DFT results

Calculations on orthorhombic palladium disulfide with revPBE (remark: it relaxed far from the starting structure) yield a theoretical band gap of 1.1 eV. As measured, PdS2 (Pbca) has a band gap of 0.7 eV.

Calculations on monoclinic lead chromate (geometry: r2SCAN) with r²SCANh yield a theoretical band gap of 2.7 eV. Experiment gives it a band gap of 2.3 eV.

Calculations on CuGa₃K₂Se₆ (C2/c, no. 15) with DFT-HSE06 yield a theoretical band gap of 2.3 eV.

Calculations on Cs₂HgS₈Sn₃ (P2₁2₁2₁, no. 19) (geometry: r2SCAN-rVV10) with DFT-HSE06 yield a theoretical band gap of 2.6 eV. Experimentally, it has a band gap of 2.72 eV (orthorhombic).

Calculations on hexagonal gallium(II) sulfide (geometry: r2SCAN-rVV10) with G0W0 from r²SCAN yield a theoretical band gap of 2.8 eV. In experiments on it, the band gap is 2.5 eV.

With PBE+D3, we obtain for Al₄B₁₄Ba₆O₃₃ (P1̄, no. 2) a theoretical band gap of 4.7 eV.

With G0W0 from HSE06, we obtain for Hg₃Te₄Tl₂ (C2/c, no. 15) (geometry: r2SCAN-rVV10) a theoretical band gap of 1.5 eV. Experiment gives it an optical gap of 0.9 eV (at an unstated temperature).

With HISS, we obtain for stannite copper cadmium tin selenide (I4̄2m, no. 121) (geometry: r2SCAN) a theoretical band gap of 1.0 eV. Experimentally, Cu2CdSnSe4 (I-42m) has a band gap of 0.89 eV (tetragonal).

With an optimally tuned hybrid with spin-orbit coupling, we obtain for AsK₃Se₁₁Ta₂ (Cc, no. 9) (geometry: r2SCAN-rVV10) a theoretical band gap of 2.3 eV.

Calculations on cesium arsenide (P6₃cm, no. 185) with HSEsol yield a theoretical band gap of 0.5 eV.

With r²SCAN, corrected for spin-orbit coupling, we obtain for Se₅SnSr₂ (P2₁2₁2, no. 18) a theoretical band gap of 1.3 eV.

Calculations on tantalum nickel sulfide (Cmcm, no. 63) with r²SCAN-L yield a theoretical band gap of 0.0 eV. As measured, it has a band gap of 0.3 eV (single crystal, 15 K, electronic Raman scattering).

With vdW-DF2, we obtain for zirconium triiodide (Pmmn, no. 59) a theoretical band gap of 0.3 eV.

With TASK, we obtain for CdGe₂Na₂Se₆ (Cc, no. 9) (geometry: r2SCAN-rVV10) a theoretical band gap of 2.5 eV.

With revPBE, we obtain for NaCl-type barium sulfide a theoretical band gap of 2.4 eV. In the lab, it shows a band gap of 3.81 eV (NaCl type, single crystal, 2 K, indirect, X conduction band to Gamma valence band).

Calculations on strontium metatantalate (Pnma, no. 62) (geometry: r2SCAN) with TASK yield a theoretical band gap of 4.4 eV. Experiment gives SrTa2O6 (Pnma) a band gap of 4.4 eV (powder, diffuse-reflection absorption spectroscopy).

With r²SCAN0, we obtain for CrS (C2/c) a theoretical band gap of 3.1 eV.

Calculations on B₁₁Ba₄FO₂₀ (Cmc2₁, no. 36) with PBE0 yield a theoretical band gap of 7.4 eV.

With RPBE, we obtain for Li2SiO3 (Cmc21) a theoretical band gap of 5.1 eV.

With PBE0, we obtain for olivine lithium magnesium phosphate a theoretical band gap of 8.3 eV.

Calculations on S₁₁Ta₂Tl₄ (P1̄, no. 2) with revPBE (remark: it relaxed far from the starting structure) yield a theoretical band gap of 1.7 eV.

With LC-ωPBE, we obtain for Ag₂I₄MoO₁₄ (C2/c, no. 15) (geometry: r2SCAN) a theoretical band gap of 8.4 eV.

Calculations on IrSb3 (Im-3) (on the r2SCAN structure) with CAM-B3LYP yield a theoretical band gap of 2.8 eV.

With HSE06, corrected for spin-orbit coupling, we obtain for B3 aluminum antimonide a theoretical band gap of 1.6 eV. In the lab, AlSb (F-43m) shows a band gap of 1.6 eV (zincblende, 0 K).

With G0W0 from PBE, we obtain for chalcopyrite silver aluminum telluride (geometry: r2SCAN-rVV10) a theoretical band gap of 2.1 eV. In the lab, it shows a band gap of 2.27 eV (300 K, room-temperature measurement quoted from Tell et al.).

Calculations on tetragonal TlS (I4/mcm) with RPBE yield a theoretical band gap of 1.1 eV. In the lab, it shows a band gap of 0.9 eV.

With r²SCANh, we obtain for double perovskite barium gadolinium niobate (I4/m, no. 87) a theoretical band gap of 4.3 eV.

With AM05, we obtain for orthorhombic antimony selenide a theoretical band gap of 0.8 eV. When it is measured, the band gap is 1.2 eV (orthorhombic).

With DFT-r2SCAN, we obtain for AgBiP₂S₆ (P1̄, no. 2) a theoretical band gap of 1.4 eV. As measured, AgBiP2S6 (P-1) has a band gap of 1.7 eV (powder, 295 K, diffuse reflectance).

Calculations on SrCd2Sb2 (P-3m1) (on the r2SCAN+rVV10 structure) with HISS yield a theoretical band gap of 0.9 eV.

With revPBE+D3, we obtain for gillespite (BaFeO₁₀Si₄) (remark: D3 may have made this false) a theoretical band gap of 1.3 eV.

Calculations on β-BiKSe₂ with HSE06+D3 yield a theoretical band gap of 1.8 eV. When BiKSe2 (R-3m) is measured, the band gap is 1.09 eV (powder, diffuse reflectance).